DFT results

DFT (r2SCAN) predicts that CaCdPH (P6₃mc) (-2% isotropic strain within the (0001) plane) has a computed smallest direct gap of 2.332 eV. M05-2X predicts that InSbSSe₂ (P3m1) (uniaxial ε_[112̄0] = +1%, ε⊥ = 0) has an onset of strong absorption (10 per μm) of 3.628 eV, a reflectance at 589 nm of 27.11 %, a refractive index at 589 nm of 3.173, an extinction coefficient at 589 nm of 0.000, a refractive index at 193 nm of 2.319 and an extinction coefficient at 193 nm of 3.423. DFT (r2SCAN) predicts that Ba₂Pt₂Au₂BiAsP₂ (P4mm) (remark: doubtful) has a density of states within about 0.2 eV of the Fermi level of 0.315 states/eV per atom. In the lab, CCl2F2 (Fdd2) shows a = 10.168, b = 14.964, c = 5.1 Å (1.5 K, powder neutron diffraction, on the paper's own axes). HSE06+D3 predicts that CFC-12 (Fdd2) has a lattice constant a of 10.54 Å, a lattice constant b of 15.43 Å, a lattice constant c of 5.124 Å, a density of 1.928 g/cm³, a mean distance to the nearest neighbour of 1.502 Å and a shortest distance from Cl to its first shell of neighbours of 1.741 Å. r²SCAN+rVV10 predicts that sodium bismuth sulfide (I4₁/amd) has a volume of 22.9 Å³/atom. BEEF-vdW predicts that Pb₄Fe₃O₈F (P4/mmm) (under 3 GPa pressure) has a volume of 14.1 Å³/atom. DFT-LDA predicts that TiMnRhGe (F-43m) has a bulk modulus of 244 GPa. PET-MAD-S 1.6 (machine-learned potential) predicts that NaAuSe (P6₃/mmc) has a formation energy of -0.65 eV/atom.